Simulation summary

Q: What does DFT (LDA) give for LaHTeSe (Pm, no. 6)?
A: The me* is 1.03 m₀.

Q: What does DFT-PBEsol give for InCuSTe (I2_12_12_1, no. 24)?
A: The G_VRH is 22.23 GPa, the Young's modulus E in the Hill approximation is 59.47 GPa, the isotropic Poisson ratio (VRH) is 0.338, the longitudinal sound speed in the polycrystalline material is 4.014 km/s, the S-wave velocity of the polycrystalline material is 1.986 km/s and the Debye temperature from elastic wave velocities is 227.3 K.

Task: estimate the DFT-HSE06 result for Co4MoTi5 (P4/mmm, no. 123) (+0.75% biaxial strain parallel to (110)).
Answer: near-Fermi-level density of states (DOS, window half-width ≈ 0.2 eV) 0.674 states/eV per atom, strain-induced change in total energy 1.275 meV atom⁻¹ and average in-plane stress (σxx + σyy)/2 (tensile > 0) 2.012 GPa

When IrNb3 (Pm-3n) is measured, the volume is 16.89 Å³/atom (diffraction).
Task: estimate the DFT (LDA) result for A15 IrNb3.
Answer: cell volume per atom 16.4 Å^3/atom

Task: estimate the r2SCAN+rVV10 result for Rh5IrV2 (I4/mmm, no. 139) (remark: doubtful: it includes the strain energy of another functional's geometry).
Answer: formation energy from the elements -0.44 eV atom⁻¹

Q: What does MACE-MPA-0 (machine-learned potential) give for AlW2Sb3 (P-4m2, no. 115) (remark: doubtful: the cell is unstable against strain in DFT)?
A: The G_VRH is 37.89 GPa, the Young's modulus E in the Hill approximation is 104.5 GPa, the C11 is 174.2 GPa, the C12 is 165.7 GPa, the C13 is 100.9 GPa and the C33 is 219.5 GPa.

Q: What does DFT-r2SCAN give for ZnMg4S3Se2 (R3m, no. 160)?
A: The computed minimum direct band gap is 2.801 eV.

Q: What does DFT-r2SCAN give for Sb4S5Te (C2/m, no. 12) (remark: doubtful)?
A: The ∠(a, c) of the conventional cell is 98.66 °.

Task: estimate the DFT-r2SCAN result for Ti3Ir2Pt (P4/mmm) (+2.4% biaxial strain in the (001) plane) (remark: without LO-TO splitting).
Answer: highest phonon wavenumber at q = 0 (without LO–TO splitting) 305 cm⁻¹

Q: What does GFN1-xTB (tight binding) give for SnGe5Si2 (I-4, no. 82) (remark: doubtful: the gap is so narrow that the bands may be crossed or inverted)?
A: The computed energy gap is 0.08 eV.

Q: What does DFT-PBEsol give for Ni4Pt3PdGe2Si2 (I4mm, no. 107)?
A: The longitudinal sound speed in the polycrystalline material is 5.011 km/s, the S-wave velocity of the polycrystalline material is 2.331 km/s and the Debye temperature from elastic wave velocities is 332.9 K.

As measured, unstrained Mn2N (phase not stated) has a density of 6.572 g/cm³ (X-ray density). As measured, unstrained Mn2N (ζ, hP3, P63/mmc) has a = 2.83 Å.
Task: estimate the DFT-r2SCAN result for Mn2N (P6_3/mmc, no. 194) (+2.4% biaxial strain parallel to (0001)).
Answer: unit-cell edge length a 2.669 angstrom, c 8.648 angstrom, crystal density 7.714 g/cm3, average nearest-neighbour interatomic distance 1.963 angstrom, shortest N–X distance (X in the first shell) 1.963 angstrom and distance from N to its farthest first-shell neighbor 1.963 angstrom

Task: estimate the PET-OMat-S (machine-learned potential) result for InMg2N (R-3m, no. 166).
Answer: cell volume per atom 17.3 Å^3/atom

Q: What does DFT-HSE06 give for PtCo3Mg4Sb4 (P-43m, no. 215)?
A: The near-Fermi-level density of states (DOS, window half-width ≈ 0.4 eV) is 0.525 states/eV per atom, the maximum phonon frequency at Γ (simulation cell) is 297.8 cm⁻¹ and the enthalpy of mixing ΔH_mix from the F-43m end members MgCoSb and MgPtSb is 1.077 meV atom⁻¹.

Q: What does N12 give for Zn4SSeTe2 (Cm, no. 8) (+3% [010] uniaxial strain)?
A: The cell volume per atom is 24.7 Å^3/atom.

Task: estimate the DFT-HSE06 result for LuTaSe4 (P2/c).
Answer: cell volume per atom 24.5 Å^3/atom

Task: estimate the SevenNet-0 (machine-learned potential) result for SrGeF6 (Fm-3m).
Answer: G_VRH 20.03 GPa, Young's modulus E in the Hill approximation 53.15 GPa, C11 129.7 GPa, C12 11.82 GPa, C44 7.73 GPa and isotropic Poisson ratio (VRH) 0.327

Q: What does MACE-MPA-0 (machine-learned potential) give for LaSb2O4I (P4/mmm, no. 123)?
A: The G_VRH is 26.03 GPa, the Young's modulus E in the Hill approximation is 70.10 GPa, the C11 is 136.4 GPa, the C12 is 82.94 GPa, the C13 is 46.99 GPa and the C33 is 89.91 GPa.

Q: What does r2SCAN-L give for Pb5Se4Te (R3m, no. 160)?
A: The cell volume per atom is 33.5 Å^3/atom.

Task: estimate the PET-OMat-S+D3(BJ) (machine-learned potential) result for HfO2 (Pmn2_1, no. 31) (under +1.12% shear between [100] and [010]).
Answer: strain-induced change in total energy 0.381 meV atom⁻¹ and tangential stress 0.991 GPa

Task: estimate the DFT-HSE06 result for Zn4CdSe4Te (Imm2, no. 44).
Answer: computed energy gap 1.56 eV

Task: estimate the DFT-r2SCAN result for RhCaGeSi2 (I4mm, no. 107) (fixed SrRhGeSi2 cell).
Answer: bulk resistivity at room temperature 45.7 μΩ·cm

Q: What does DFT-r2SCAN give for ScIrAg6 (Fm-3m) (on the lattice of ScIrRh6)?
A: The bulk resistivity at room temperature is 33.8 μΩ·cm.

Task: estimate the DFT-r2SCAN result for NbTaBaO6 (Cm, no. 8).
Answer: cell volume per atom 15.7 Å^3/atom